Simulation summary

Compound  Space group  System  Theory  Remark  Result  experiment
BaCaWO3F4  Cc  -  DFT-LDA  doubtful  reciprocal of the direction-averaged inverse hole effective mass 5.629 m₀  -
Ti2ZnN MAX phase  -  (10-10) face, 7.8 Å slab  HSE06 hybrid DFT  doubtful: it includes the strain energy of another functional's geometry  specific surface energy 2.4 J/m^2  -
Rb2AuCuTe2  C2/m  -  PET-OMAD-S (machine-learned potential)  without LO-TO splitting  highest Γ-point phonon frequency 273 cm-1  -
CdHg6SeTe4S2  Cm  -  r2SCAN+D3(BJ)-ATM+SOC  doubtful: it includes the strain energy of another functional's geometry  CdHg6SeTe6–CdHg6SeS6 mixing energy (Imm2 endmembers as reference) 10.15 meV atom⁻¹  -
TlHBr2  I4/mcm  (100) face, 3.7 Å slab  DFT (PBEsol)  -  VBM depth below vacuum 6.4 eV  -
FePt4Ni7  P-1  -  r2SCAN+rVV10  -  near-Fermi-level density of states (DOS, window half-width ≈ 0.4 eV) 0.871 states/eV per atom; spin polarisation of the electronic states near the Fermi level -62.61 %; largest atomic spin magnetic moment 3.301 μB  -
Pd3Au  I4/mmm  (100) face, 5.9 Å slab  EAM (force field)  -  specific surface energy 1.5 J/m^2  -
B2 thorium monoselenide  -  -  r2SCAN+SOC  -  atomic volume 25 Å^3/atom  ThSe (Fm-3m): volume = 25.35 Å³/atom (diffraction)
Ta6Co7  R-3m  (10-11) face, 12.3 Å slab  HSE06 hybrid DFT  doubtful: it includes the strain energy of another functional's geometry  specific surface energy 3.3 J/m^2  -
Ti2AlSn  P4/mmm  neutral Xe interstitial, 32-atom cell, from the pure elements  r2SCAN meta-GGA  -  defect formation energy 9.3 eV  -
θ-CuGa2  -  (001) face, 17.3 Å slab  DFT-LDA  -  computed VBM–CBM gap 0.0 eV  -
Mg4GaSn  P4/mmm  -  DFT (PBEsol)  -  near-Fermi-level density of states (DOS, window half-width ≈ 0.2 eV) 0.356 states/eV per atom; arithmetic mean of the Voigt and Reuss shear moduli 25.52 GPa; Young's modulus (Voigt–Reuss–Hill average) 64.02 GPa; C11 77.80 GPa; C12 21.42 GPa; C13 29.51 GPa  -